When Ta₃Al (Pm3̄n) is calculated with EAM (force field), the lowest optical phonon at the zone centre (negative if imaginary) is 74.06 cm⁻¹.

When lithium chromium titanium oxide (Imma) (+0.8% biaxial strain in the (010) plane) is calculated with PBEsol, the calculated smallest direct gap is 1.008 eV.

Experiment gives unstrained Si (phase not stated) an electron mass of 0.19 m_e (light electrons (smaller of two masses)). We ran SCC-DFTB (tight binding) on open-framework elemental silicon (Si24) (-1.2% uniaxial strain along [010]) and found that its electron effective mass is 0.40 m_e.

When MnFePtCo5 (Pmmm) is calculated with MACE-MPA-0 (machine-learned potential), the volume is 12.1 Å³/atom.

When TaMnC (I4̄m2) is calculated with PET-OMat-S (machine-learned potential) (remark: not the ground state; without LO-TO splitting), the highest zone-center phonon is 793 cm-1.

Experiment gives InP (F-43m) a volume of 25.27 Å³/atom (diffraction). We ran PBE on wurtzite InP (P63mc) and found that its volume is 26.4 Å³/atom.

We ran PBE on Sn3Sb2Te6 (C2/m) (remark: doubtful: it includes the strain energy of another functional's geometry) and found that its formation energy is -0.14 eV/atom.

When IrCoAl₄ (Cmmm) (+0.75% uniaxial strain along [100]) is calculated with PBEsol, the longest distance from Ir to its first shell of neighbours is 2.729 Å and the mean transverse strain is -0.192 %.

We ran PBEsol on LiLaTi₂O₆ (I4̄2m) (at 9 GPa) and found that its volume is 10.6 Å³/atom.

When NaLiSe (F4̄3m) is calculated with GLLB-SC, the hole mass (harmonic mean over directions) is 0.905 m_e.

We ran PBE on SrCrSi2 (I4/mmm) (at 4 GPa) and found that its density of states within about 0.2 eV of the Fermi level is 0.479 states/eV per atom.

We ran PBE on hafnium(IV) oxide (P4₂/nmc) (remark: doubtful) and found that its hole mass (harmonic mean over directions) is 1.263 m_e.

We ran PBE+SOC on Ag₂PdSn (Pm) (+2% biaxial strain in the (001) plane) and found that its calculated band gap is 0.00 eV.

In experiments on Rh (Fm-3m), the shear modulus is 147 GPa (fcc, 298 K, annealed), the Young's modulus is 378 GPa (fcc, 293 K, dynamic), the C11 is 413 GPa (single crystal) and the C12 is 194 GPa (single crystal). We ran PBEsol on fcc elemental rhodium and found that its density of states within about 0.2 eV of the Fermi level is 1.266 states/eV per atom, its mean Fermi velocity is 6.215 10⁵ m/s, its shear modulus (Hill average) is 174.9 GPa, its Young's modulus (Hill average) is 438.5 GPa, its elastic constant C11 is 471.7 GPa and its elastic constant C12 is 208.4 GPa.

We ran LDA on Sc6GaN7 (R-3m) and found that its volume is 10.6 Å³/atom.

We ran HSE06 on InGaAlP₃ (P3m1) (on the lattice of InGaAlAs3) and found that its calculated smallest direct gap is 1.468 eV.

We ran PBE on CdAgPO₄ (Cmcm) (-1.5% biaxial strain in the (001) plane, other dimensions held) and found that its energy relative to the unstrained cell is 4.421 meV/atom and its mean in-plane stress, positive in tension is -3.776 GPa.

Experimentally, unstrained CaCd2P2 (P-3m1) has a band gap of 1.58 eV (powder, photoluminescence). When CaCd₂P₂ (P3̄m1) (-1% biaxial strain in the (0001) plane) is calculated with RPBE, the calculated band gap is 1.06 eV.

When GeScSbTe4 (R3m) is calculated with r2SCAN (remark: doubtful: the gap is so narrow that the bands may be inverted), the hole mass (harmonic mean over directions) is 0.246 m_e.

We ran PBEsol on manganese(IV) oxide (Fd3̄m) (-0.75% biaxial strain in the (001) plane) and found that its magnetic moment is 1.00 μB/atom.

When CdZnS2 (P3m1) (-2% biaxial strain in the (11-20) plane) is calculated with PET-OMAD-S (machine-learned potential) (remark: without LO-TO splitting), the highest zone-center phonon is 333 cm-1.

We ran PBEsol on Lu₂CoAl₈ (P4/mmm) and found that its formation energy is -0.45 eV/atom.

We ran SCAN on MoVSe₄ (Pc) and found that its magnetic moment is 0.28 μB/atom.

We ran PBEsol on zinc tungsten oxide (P2/c) (-1.5% uniaxial strain along [100]) and found that its longest distance from Zn to its first shell of neighbours is 2.181 Å and its mean transverse strain is 0.492 %.

We ran PBEsol on V₃Ni (Pm3̄n) (on the lattice of V3Pt) and found that its mean distance to the nearest neighbour is 2.447 Å and its mean distance from the Ni site to its 12 nearest neighbours is 2.658 Å.

We ran MEAM (force field) on Fe₄CoNi₃ (I4/mmm) (+1.5% uniaxial strain along [001]) and found that its volume is 11.5 Å³/atom.

When Pd2GeSi (P4mm) is calculated with revTPSS, the calculated band gap is 0.00 eV.

When C15 CaPt2 (Fd-3m) is calculated with PBE, the volume is 19.1 Å³/atom.

When K₅AuAs₂ (P6₃/mmc) (+1.6% biaxial strain in the (10-10) plane) is calculated with HSE06@PBE, the calculated band gap is 0.92 eV.

Measurements on AlCu (η2, C2/m) find a formation enthalpy of -39.9 kJ/mol. We ran PET-OMat-S (machine-learned potential) on AlCu (Cmmm) and found that its formation energy is -0.05 eV/atom.

We ran r2SCAN on Zn₂SnSiO₆ (R3) and found that its electron effective mass is 0.27 m_e.

When NaCuCdTe₂ (P4̄m2) is calculated with PBE+D3(BJ)+SOC (remark: doubtful: the gap is so narrow that the bands may be inverted), the hole mass (harmonic mean over directions) is 0.083 m_e.